Calculated properties

With DFT (PBEsol), we obtain for intermetallic Co₃Ga₂Al₂ (space group R3̄m, no. 166) a density of states within about 0.2 eV of the Fermi level of 0.698 states/eV per atom.
With PBEsol+D3(BJ), we obtain for CdB₂O₄ (space group I4/m, no. 87) a calculated band gap of 2.54 eV.
Calculations on intermetallic Mg₂HfGa (space group P4/mmm, no. 123) with DFT-LDA (remark: doubtful: it includes the strain energy of another functional's geometry) yield an energy of formation of -0.18 eV per atom.
With SCAN, we obtain for SiSe₂ (space group C2/c, no. 15) a calculated smallest direct gap of 1.234 eV.
With r2SCAN meta-GGA, we obtain for ZrRuCoGe (space group F-43m) a density of states within about 0.2 eV of the Fermi level of 0.334 states/eV per atom, a mean Fermi velocity of 3.799 10⁵ m/s, a spin polarisation near the Fermi level of 97.57 %, a shear modulus (Hill average) of 61.77 GPa, a Young's modulus (Hill average) of 167.3 GPa and an elastic constant C11 of 253.5 GPa.
Calculations on Ga₄AlP₂As₃ (space group Imm2, no. 44) (+2.4% biaxial strain in the (010) plane) with r2SCAN+rVV10 yield a volume of 22.4 Å³ per atom.
Calculations on Ca2Cr2O5 (space group P4/mmm) (on the lattice of Ca2Ti2O5) with r2SCAN meta-GGA (remark: doubtful) yield a largest spin moment on one atom of 2.409 μB.
Calculations on Ca4Ir2NiPtN4 (space group Fmmm) with r2SCAN meta-GGA yield a density of 7.268 g/cm³, a mean distance to the nearest neighbour of 2.071 Å, a lattice constant a of 7.318 Å, a lattice constant b of 7.444 Å, a lattice constant c of 14.34 Å and a mean distance from the Ni site to its 2 nearest neighbours of 1.737 Å.
With DFT (PBEsol), we obtain for intermetallic Ni₃Ga (space group I4/mmm, no. 139) a volume of 11.0 Å³ per atom.
Calculations on MnFePtNi5 (space group P4/mmm) with PET-OMat-S (machine-learned potential) (remark: without LO-TO splitting) yield a top optical phonon of 268 cm⁻¹.
With DFT (PBEsol), we obtain for the zirconium nitride ZrN (space group P6̄2m, no. 189) an elastic constant C33 of 476.8 GPa, an elastic constant C44 of 103.0 GPa and a Poisson's ratio (Hill average) of 0.337. Measurements on ZrN (Fm-3m) find a Poisson's ratio of 0.26.
With rVV10, we obtain for C₁₃H₆S₁₂ (space group P1̄, no. 2) a hole mass (harmonic mean over directions) of 1.158 m_e.